* gamma-gallium monoselenide: r2SCAN+D4 volume 24.7 Å³ per atom [experiment: GaSe (P63/mmc): volume = 24.13 Å³/atom (diffraction)]
* hcp elemental thallium(0001), 8.3 Å thick layer: PBE surface energy 0.28 J/m² [experiment: Tl (phase not stated): mean surface energy = 0.56 J/m² (553 K)]
* Sc4Y2O9 (R3), neutral Sc-on-Y antisite (7-fold site), 60-atom cell, from the pure elements: r2SCAN+D3(BJ) (remark: doubtful: it includes the strain energy of another functional's geometry) defect formation energy 0.33 eV
* Ni<sub>4</sub>Fe (#12): PBE energy of formation -0.03 eV per atom
* TaSiC2 (P3m1), As substituting for C (site 4 of 6), 1 in 18: PBE lattice constant a 3.248 Å, lattice constant c 16.80 Å, mean distance from the doped site to its 4 nearest neighbours 2.426 Å, change in volume per atom 2.804 %
* WNb (#65): PET-MAD-S 1.6 (machine-learned potential) energy of formation -0.04 eV per atom
* BiSbTe<sub>3</sub> (#160), free-standing 2D crystal, 2 layers thick: HSE06@PBE (remark: doubtful) electron affinity 4.12 eV
* TiZrHfN<sub>3</sub>(010) (#44), 9.0 Å thick layer: r²SCAN (remark: doubtful: it includes the strain energy of another functional's geometry) surface energy 1.59 J/m²
* AuSn2Sb2 (P-1): PBEsol density of states within about 0.4 eV of the Fermi level 0.424 states/eV per atom
* marcasite-type copper diselenide(010), 12.5 Å thick layer: MACE-MPA-0 (machine-learned potential) surface energy 0.10 J/m²
* Sn2Pt2S4Te3Se, sheet: rev-vdW-DF2 (remark: doubtful: it includes the strain energy of another functional's geometry) energy of mixing from SnPtS2Se2 and SnPtS2Te2 as such sheets 2.449 meV/atom
* GeSi2O6 (C2), neutral O vacancy (site 2 of 3), 36-atom cell, from the pure elements: PBEsol (remark: doubtful: it includes the strain energy of another functional's geometry) defect formation energy 5.33 eV